DFT results

When RuAl2 in I4/mmm is calculated with DFT (PBEsol), the shear modulus (Hill average) is 128.8 GPa, the Young's modulus (Hill average) is 311.6 GPa, the elastic constant C11 is 308.5 GPa, the elastic constant C12 is 120.3 GPa, the elastic constant C13 is 117.0 GPa and the elastic constant C33 is 286.9 GPa.
We ran r2SCAN meta-GGA on CsLiGeF6 in P312 (remark: without LO-TO splitting) and found that its top optical phonon is 610 cm-1.
We ran PBEsol+SOC on hexagonal FeCo$_{4}$Mn in P6/mmm, No. 191 (-1.2% uniaxial strain along [0001]) (remark: doubtful) and found that its net moment is 0.13 μB/atom.
When tetragonal LaRu$_{2}$Al$_{2}$B in P4/mmm, No. 123 is calculated with HSE06 hybrid DFT, the calculated band gap is 0.00 eV.
When monoclinic ordered Mg$_{0.5}$Zn$_{0.5}$GeAs$_{2}$ in Pc, No. 7 is calculated with DFT (PBEsol), the mean electron mass is 0.04 m_e.
When trigonal TiCo$_{2}$P$_{2}$ in P-3m1, No. 164 is calculated with r2SCAN meta-GGA, the energy of formation is -0.83 eV/atom.
We ran rev-vdW-DF2 on monoclinic ordered CaSe$_{0.2}$S$_{0.6}$Te$_{0.2}$ in Cm, No. 8 (remark: doubtful: it includes the strain energy of another functional's geometry) and found that its energy of formation is -2.10 eV/atom.
When RbMgBiBr6 in P312 (on the lattice of CsMgBiBr6) is calculated with HSE06 hybrid DFT, the mean distance to the nearest neighbour is 2.831 Å and the mean distance from the Rb site to its 6 nearest neighbours is 3.651 Å.
We ran r2SCAN meta-GGA on tetragonal LaIr$_{5}$Al$_{2}$ in I4/mmm, No. 139 and found that its density is 15.34 g/cm³, its mean distance to the nearest neighbour is 2.655 Å, its lattice constant a is 4.172 Å, its lattice constant c is 14.36 Å and its mean distance from the Ir site to its first shell of neighbours is 2.859 Å.
We ran B3PW91 on monoclinic Bi$_{2}$Ge$_{2}$O$_{7}$ in C2/m, No. 12 and found that its calculated band gap is 3.52 eV.
When T′-La$_{2}$CuO$_{4}$ in I4/mmm, No. 139 (-1.5% biaxial strain in the (100) plane) is calculated with r2SCAN meta-GGA, the volume is 14.1 Å³/atom. When unstrained La2CuO4 (Cmce) is measured, the volume is 13.58 Å³/atom (diffraction).
When L10 VPt (+2% uniaxial strain along [001]) is calculated with PET-OMat-S (machine-learned potential), the volume is 14.4 Å³/atom. In experiments on unstrained VPt (P4/mmm), the volume is 14.08 Å³/atom (diffraction).
We ran HSE06 hybrid DFT on tetragonal Pb$_{3}$Sn$_{2}$SeTe$_{4}$ in I4mm, No. 107 (+2.4% uniaxial strain along [100], other dimensions held) and found that its calculated band gap is 0.46 eV.
When orthorhombic ordered Mg$_{0.5}$Zn$_{0.5}$Hf$_{1.25}$Zr$_{0.75}$ in Imm2, No. 44 is calculated with r2SCAN meta-GGA, the energy of formation is -0.08 eV/atom.
We ran r2SCAN meta-GGA on monoclinic ordered YCuTe$_{1.5}$S$_{0.5}$ in Cm, No. 8 and found that its calculated band gap is 0.78 eV.
When orthorhombic Rh$_{5}$Sn$_{3}$ in Cmmm, No. 65 is calculated with PET-OMat-S (machine-learned potential), the bulk modulus is 164 GPa.
When hexagonal LuZr$_{3}$ in P-6m2, No. 187 is calculated with HISS+SOC, the calculated band gap is 0.00 eV.
We ran HSE06 hybrid DFT on La2Ni3Sn in P-6m2 and found that its calculated band gap is 0.00 eV.
When rhombohedral Ti$_{2}$AlC in R3m, No. 160 is calculated with r2SCAN meta-GGA, the energy of formation is -0.80 eV/atom.
When trigonal GaAl$_{2}$BAs$_{4}$ in P3m1, No. 156 is calculated with PET-MAD-S 1.6 (machine-learned potential), the energy of formation is -0.28 eV/atom.
When SrLaAgAl in F-43m is calculated with AM05, the density of states within about 0.2 eV of the Fermi level is 0.777 states/eV per atom and the mean Fermi velocity is 3.785 10⁵ m/s.
We ran vdW-DF-cx on rhombohedral Cd$_{2}$AlBiO$_{6}$ in R3, No. 146 and found that its calculated band gap is 0.00 eV.
When WCu2 in P6/mmm is calculated with DFT (PBEsol), the phonon-limited resistivity at 300 K is 26.0 μΩ cm.
When orthorhombic Sn$_{3}$HfO$_{8}$ in Immm, No. 71 is calculated with HISS, the calculated smallest direct gap is 4.641 eV.
We ran PBEsol+D3(BJ) on tetragonal Hg$_{3}$SeTe$_{2}$ in I-4m2, No. 119 and found that its calculated band gap is 0.00 eV.
We ran HSE06 hybrid DFT on tetragonal BaCo$_{2}$Sb$_{2}$ in I4/mmm, No. 139 (remark: doubtful: it relaxed to a cell whose proportions differ from the given one's by over 8%) and found that its calculated band gap is 0.00 eV.
When orthorhombic SiCl$_{3}$Br in Pmn2$_{1}$, No. 31 is calculated with B3LYP, the calculated band gap is 6.48 eV.
We ran r2SCAN meta-GGA on cubic Na3Sb in Fm-3m (+1.5% biaxial strain in the (001) plane) and found that its volume is 26.0 Å³/atom. In the lab, unstrained Na3Sb (P63/mmc) shows a volume of 29.48 Å³/atom (diffraction).
We ran GAM on rhombohedral Cd$_{7}$S$_{5}$Se$_{2}$ in R3m, No. 160 (remark: doubtful: it includes the strain energy of another functional's geometry) and found that its energy of formation is -0.50 eV/atom.
When AgAlTe2 in Pmn21 is calculated with rev-vdW-DF2 (remark: without LO-TO splitting), the top optical phonon is 339 cm-1.
We ran PET-OMAD-S (machine-learned potential) on hexagonal LaZrSi$_{3}$ in P6$_{3}$/mmc, No. 194 and found that its lowest optical phonon at the zone centre (negative if imaginary) is 76.19 cm⁻¹.
We ran r2SCAN meta-GGA on monoclinic K$_{2}$Zn$_{2}$STe$_{2}$ in C2/m, No. 12 and found that its hole mass (harmonic mean over directions) is 0.509 m_e and its highest zone-centre vibration of the computed cell is 356.0 cm⁻¹.